Computed values

Q: What does DFT (PBE) give for a neutral missing boron atom in TaWB2 (R-3m) (28-atom supercell, referenced to the pure elements)?
A: The defect formation energy is 0.30 eV.

Q: What does r2SCAN meta-GGA give for a (100) slab of ordered Si1.5Ge0.5C (I-4m2) (4.9 Å thick film)?
A: The work function Φ is 5.08 eV.

Task: estimate the DFT (PBEsol) result for a (001) slab of B1 hafnium nitride (6.7 Å thick film).
Answer: mean nearest-neighbor separation 2.183 Å, height difference between the highest and lowest nuclei in the film 4.674 Å and separation of the closest pair of atoms 2.112 Å

Task: estimate the DFT (PBE) result for Al substituting for Si in Zr3Cu4Si2 (P31m) (1 in 6).
Answer: energy of substitution 1.10 eV

Q: What does rev-vdW-DF2 give for ordered K0.5Na0.5AlTe2 (I422)?
A: The cell volume per atom is 30.3 Å^3/atom.

Q: What does MACE-MPA-0 (machine-learned potential) give for YSc3AlGaN6 (C2)?
A: The Hill-averaged shear modulus GH is 54.50 GPa, the Hill Young's modulus EH is 141.1 GPa, the max. Γ phonon freq. (computed cell) is 623.5 cm⁻¹ and the E_mix (ref. YSc4GaN6 and YAl4GaN6, both C2) is 33.72 meV/atom.

Task: estimate the DFT (PBEsol) result for Nb3Sb (P42/mmc) (ε_biaxial = -2.4%, strain plane (001)).
Answer: N(E) within ~0.4 eV of EF 0.537 states/eV per atom

Q: What does RPBE give for a (001) slab of B1 indium nitride (7.1 Å thick film)?
A: The surface energy is 0.69 J/m^2.

Q: What does LAK give for InAl2N3 (Cm) (remark: doubtful: it includes the strain energy of another functional's geometry)?
A: The formation enthalpy is -1.07 eV atom⁻¹.

Q: What does DFT-LDA give for cubic Laves phase HfNi2?
A: The N(E) within ~0.4 eV of EF is 0.793 states/eV per atom.

Q: What does PET-MAD-S 1.6 (machine-learned potential) give for a (101) slab of SrCo2Ge2 (I4/mmm) (11.2 Å thick film)?
A: The surface energy is 1.33 J/m^2.

Q: What does DFT (PBE) give for VWMo2Si8 (I-4m2)?
A: The cell length a is 4.524 Å and the c-axis lattice parameter is 15.73 Å.

Task: estimate the MACE-MPA-0+D3(BJ) (machine-learned potential) result for a two-dimensional crystal of ZrSn2S6 (C2/m) (1-layer-thick film).
Answer: energy of cleavage 0.42 J/m^2

Task: estimate the DFT (PBEsol) result for a (001) slab of CoWP (Pnma) (13.5 Å thick film).
Answer: theoretical electronic band gap 0.00 eV

Q: What does MACE-MPA-0 (machine-learned potential) give for Fe2CoAu (Pmmm) (remark: doubtful: it relaxed to a cell whose proportions differ from the given one's by over 8%)?
A: The cell volume per atom is 13.4 Å^3/atom.

Q: What does HSE06@PBE give for a (001) slab of KO4Cl (≈7-Å-thick layer)?
A: The electron affinity is 1.41 eV.

Q: What does DFT (PBE) give for the (010) surface of Ga2AlSbAs2 (Imm2) (6.3 Å film)?
A: The theoretical electronic band gap is 0.00 eV.

Q: What does r2SCAN meta-GGA give for a (010) slab of ordered Ga0.5Al0.5P (Pmc21) (20.2 Å thick film)?
A: The E_vac − E_VBM is 5.73 eV.

Task: estimate the DFT (PBEsol) result for ordered Ge0.5Si0.5O2 (P21).
Answer: cell volume per atom 15.6 Å^3/atom

Task: estimate the PET-OMat-S (machine-learned potential) result for a (100) slab of silver copper sulfide (Cmcm) (7.8 Å thick film).
Answer: surface energy 0.13 J/m^2

Task: estimate the DFT (PBE) result for Ni (Fm-3m).
Answer: N(E) within ~0.4 eV of EF 1.490 states/eV per atom, spin polarization near EF -66.21 % and maximum local spin moment 0.665 Bohr magnetons
Experimentally, it has an ordered moment of 0.6 μB (for Ni, reduced to saturation at 0 K).

Q: What does optB88-vdW give for a two-dimensional crystal of NbMoO4 (remark: doubtful: the cell and its end members may not have kept one structure)?
A: The E_mix (reference: MoO2 and NbO2 sheets of the same type) is -2.223 meV/atom.

Task: estimate the PBE+D3(BJ) result for Bi substituting for Se in SbSeI (Pnma) (1 in 8).
Answer: energy of substitution 1.40 eV

Q: What does PBE0 give for zirconium replacing lead in rubidium hexachloroplumbate (Fm-3m) (1 out of 4)?
A: The theoretical widest gap in the density of states around EF is 3.412 eV and the theoretical E_gap (HOMO-LUMO) is 3.412 eV.

Task: estimate the DFT (PBEsol) result for the (100) surface of Co2GeSi (C2/m) (17.3 Å film).
Answer: work function Φ 4.53 eV

Task: estimate the r2SCAN meta-GGA result for aluminum replacing silicon (next to 4 Si and 4 Ti) in Ti3WSi8 (Pm) (1 out of 32).
Answer: N(E) within ~0.4 eV of EF 0.367 states/eV per atom

Task: estimate the PBE+D3(BJ) result for a sheet of NbSe2 (P63/mmc) (3 layers).
Answer: energy of cleavage 0.59 J/m^2

Q: What does rVV10 give for a neutral missing tungsten atom in NbWS3Te (P3m1) (24-atom supercell, +0.8% in-plane biaxial strain, (0001)-oriented in the ordered crystal's frame)?
A: The N(E) within ~0.4 eV of EF is 0.576 states/eV per atom.

Task: estimate the DFT (PBE) result for a (100) slab of LiTiO2 (I41/amd) (10.2 Å thick film).
Answer: surface energy 0.92 J/m^2

Task: estimate the DFT (PBE) result for GaAl4As5 (Imm2).
Answer: formation enthalpy -0.46 eV atom⁻¹

Task: estimate the DFT (PBEsol) result for a neutral missing arsenic atom in ordered Ga0.5Al0.5P0.5As0.5 (R3m) (28-site supercell).
Answer: net spin magnetization integrated over the cell 1 Bohr magnetons and maximum local spin moment 0.132 Bohr magnetons

Q: What does vdW-DF-C09 give for a (100) slab of CdSn2O3 (C2/m) (4.6 Å thick film)?
A: The electron affinity is 3.37 eV.